rhombohedral ZnZrO$_3$ (zinc zirconate) (space group R3c), (11$\bar{2}$0) facet, film 5.3 angstroms in thickness by PBEsol => surface formation energy 1.28 J m-2
orthorhombic Ti$_8$CN$_3$ (space group Cmmm), (100) facet, film 3.5 angstroms in thickness by PBEsol => avg. NN distance r$_{NN}$ 2.009 Å, slab thickness d between the centres of the outermost atoms 2.615 Å, shortest nearest-neighbor distance 1.981 Å
monoclinic TiGeSi (space group P2/c) by PBEsol => density of electronic states g(E) within roughly 0.4 eV on either side of the Fermi level 0.358 states/eV per atom
rhombohedral LiScTe$_2$ (space group R3m), (11$\bar{2}$0) facet, film 6.9 angstroms in thickness by HSE06 => electron affinity (EA) 3.76 eV
hexagonal MgGa$_3$ (space group P6$_3$/mmc) by SCAN (remark: doubtful) => density of electronic states g(E) within roughly 0.4 eV on either side of the Fermi level 0.419 states/eV per atom
hexagonal InS (indium monosulfide) (space group P6$_3$/mmc), free-standing 2D crystal, 1 monolayer by PBE+D3(BJ) => VBM depth below vacuum 6.42 eV
monoclinic Ga$_4$AlAs$_4$Sb (space group Cm) by PBEsol => directionally averaged hole effective mass (harmonic mean) 0.088 mₑ
tetragonal Co$_2$NiRhAg$_4$Cu$_8$ (space group P4mm) by LDA (remark: doubtful: it includes the strain energy of another functional's geometry) => ΔE$_f$ 0.23 eV/atom
tetragonal LaCuOSe (lanthanum copper oxyselenide) (space group P4/nmm), (100) facet, film 6.1 angstroms in thickness by rVV10 => electron affinity (EA) 2.63 eV
orthorhombic V$_3$B$_4$ (space group Immm) by PBEsol => atomic volume 8.4 A^3/atom [experiment: volume = 8.52 Å³/atom (diffraction)]
delafossite AgAlO2 (space group R-3m), In substituting for Al, 1 in 7 by r2SCAN+rVV10 (remark: doubtful: it includes the strain energy of another functional's geometry) => substitution energy E$_{sub}$ 4.62 eV
spinel tin nitride, $\mathrm{V_{N}}^{×}$ defect, tin-rich, 28 atoms/cell by WC (remark: doubtful: it includes the strain energy of another functional's geometry) => defect formation energy 1.58 eV
YInN2 (space group P4/nmm), (100) surface, 6.9 Å film by HSE06@PBE => calculated min. direct gap 1.109 eV
rhombohedral CuAlTi$_2$O$_6$ (space group R3), $\mathrm{V_{Cu}}^{×}$ defect, cell size N$_{atoms}$ = 40 by PBEsol => total magnetic moment per cell 1 Bohr magnetons, maximum spin magnetic moment on a single atom 0.262 Bohr magnetons
monoclinic WMo$_2$C$_3$ (space group Cm) by PET-OMat-S (machine-learned potential) => K$_0$ 355 GPa
trigonal LuF$_3$ (lutetium fluoride) (space group P$\bar{3}$c1), $\mathrm{V_{Lu}}^{×}$ defect, cell size N$_{atoms}$ = 24 by revPBE+D3(BJ) => total magnetic moment per cell 3 Bohr magnetons, maximum spin magnetic moment on a single atom 0.565 Bohr magnetons